We ran SevenNet-l3i5 (machine-learned potential) on Sc5Co4Cu [P4/mmm] and found that its bulk modulus is 114 GPa. When Pt5Al [P4/mmm] is calculated with DFT-PBEsol, the bulk modulus is 258 GPa. When Rb5TlCl2Br4 [Cm] is calculated with DFT-PBEsol, the bulk modulus is 16 GPa. We ran DFT-PBEsol on ordered InTa0.5Nb0.5O4 [P2] and found that its bulk modulus is 178 GPa. When NbWS3Se [P2_1/m] is calculated with rVV10, the bulk modulus is 53 GPa. We ran PET-MAD-S 1.6 (machine-learned potential) on ordered ScAl1.5In0.5Te4 [C2/m] and found that its bulk modulus is 47 GPa. When CoNi2Cu3Al6 [Cmmm] is calculated with DFT-PBEsol, the bulk modulus is 155 GPa. When ZrTaW4 [P6_3mc] is calculated with DFT (r2SCAN), the bulk modulus is 244 GPa. We ran MACE-MPA-0 (machine-learned potential) on ZrNb3Fe4P4 [Pm] and found that its bulk modulus is 260 GPa. When CaMn2Bi2 [P2_1/m] is calculated with SevenNet-l3i5 (machine-learned potential) (remark: not the ground state), the bulk modulus is 23 GPa. Experiment gives CaMn2Bi2 (trigonal La2O3-type, P-3m1) a bulk modulus of 38.6 GPa (single crystal, 296 K, single-crystal XRD compression curve). When LaRu2B2 [Fddd] is calculated with DFT-PBEsol, the bulk modulus is 182 GPa. We ran DFT (LDA) on H3SBr [R3m] (remark: doubtful: it relaxed to a cell whose proportions differ from the given one's by over 8%) and found that its bulk modulus is 22 GPa. We ran PET-MAD-S 1.6+D3(BJ) (machine-learned potential) on Cs4Pb3GeSb4 [Cm] and found that its bulk modulus is 21 GPa. We ran DFT (r2SCAN) on CsAgSnCl6 [P312] and found that its bulk modulus is 14 GPa. When La4Co2PdAuC2 [I4/mmm] is calculated with PET-OMat-S (machine-learned potential), the bulk modulus is 91 GPa. When Ti2RuSi2 [P4/mbm] is calculated with PET-MAD-S 1.6 (machine-learned potential), the bulk modulus is 155 GPa. We ran DFT (r2SCAN) on VReCoPt [P2/m] and found that its bulk modulus is 301 GPa. We ran DFT-PBEsol on TaSi2C3 [I-4m2] and found that its bulk modulus is 212 GPa. We ran PET-OMat-S (machine-learned potential) on Ru3Pt5Al8 [Pm-3m] and found that its bulk modulus is 192 GPa. We ran PET-MAD-S 1.6 (machine-learned potential) on Sr2Ir3Rh [R-3m] and found that its bulk modulus is 141 GPa. We ran hybrid DFT (HSE06) on WRh2Al [P4/mmm] and found that its bulk modulus is 274 GPa. When Cd2SnSe3S [P1] is calculated with PET-OMAD-S (machine-learned potential), the bulk modulus is 29 GPa. We ran PET-OMat-S (machine-learned potential) on Y2Ge5 [Pmmn] and found that its bulk modulus is 73 GPa. When ordered AgNbSe2.5S0.5 [Amm2] is calculated with PET-OMAD-S (machine-learned potential), the bulk modulus is 80 GPa.